Computed values

Q: What does r2SCAN give for epsilon-NbN [P63/mmc]?
A: The bulk modulus B is 279 GPa.
When NbN (hexagonal epsilon-NbN, P63/mmc) is measured, the bulk modulus is 360 GPa (powder, synchrotron XRD in diamond-anvil cell).

Task: estimate the r2SCAN+rVV10 result for wolframite-type MoMnO4.
Answer: bulk modulus B 137 GPa

Task: estimate the r2SCAN result for ZnFe14Ge [Cmmm].
Answer: bulk modulus B 163 GPa

Task: estimate the PBEsol result for InAcCa [P63/mmc].
Answer: bulk modulus B 38 GPa